Calculated properties

tetragonal MgRhCu2 [P4/mmm], neutral H_i, 32 atoms/cell
functional: r2SCAN
density of states within about 0.4 eV of the Fermi level: 0.448 states/eV per atom

Sn5S8Se2 [P-3m1], Ge substituting for Sn (site 1 of 3), 1 in 15
functional: HSE06+D3(BJ)
calculated widest gap near the Fermi level: 1.344 eV
calculated gap between filled and empty levels: 1.344 eV
experimental value: undoped SnS1.6Se0.4 (alloy, P-3m1): optical gap 1.9 eV (300 K, piezoreflectance)

Ni, (110) face, d_slab = 7.3 Å
functional: PBEsol
work function: 4.58 eV
experimental value: work function 5.04 eV (fcc, single crystal, (110) face, photoemission)

monoclinic SrLaCuSe3 [P21/m]
functional: r2SCAN
remark: doubtful
hole mass (harmonic mean over directions): 1.195 m_e

orthorhombic Cu2SiSe3 [Cmc21]
functional: r2SCANh
calculated band gap: 1.62 eV

tetragonal Ir4Ni5 [I4/mmm]
functional: PBEsol
elastic constant C33: 404.4 GPa
elastic constant C44: 172.4 GPa
Poisson's ratio (Hill average): 0.301
longitudinal speed of sound in a polycrystal: 5.435 km/s
transverse speed of sound in a polycrystal: 2.902 km/s
elastic Debye temperature: 419.9 K

Zr6AuGa [Pm-3], neutral He interstitial, 32-atom cell, from the pure elements
functional: r2SCAN+D3(BJ)-ATM
formation energy: 2.42 eV

Sc2HfGe2 [P4/mbm], (100) surface, 10.7 Å film
functional: r2SCAN
surface energy: 1.94 J/m2

alpha-ThCl4
functional: HSE06
formation energy: -2.37 eV/atom
experimental value: formation enthalpy -1186.8 kJ/mol, or -2.4601 eV/atom (tetragonal, 298 K)

GdIrIn [P31m], Co substituting for Ir (next to 6 Gd and 3 In), 1 in 9
functional: r2SCAN
remark: doubtful
density of states within about 0.4 eV of the Fermi level: 0.659 states/eV per atom
spin polarisation near the Fermi level: 13.35 %
net spin moment of the cell: 64.08 μB
largest spin moment on one atom: 7.163 μB

tetragonal CrPt [P4/mmm], neutral Cr_Pt, 32-atom host supercell, Cr-rich regime
functional: MACE-MPA-0 (machine-learned potential)
remark: not the ground state
formation energy: 0.33 eV

tetragonal Ni2AuIn2 [P4/mbm]
functional: PET-OMat-S (machine-learned potential)
volume: 16.5 Å³/atom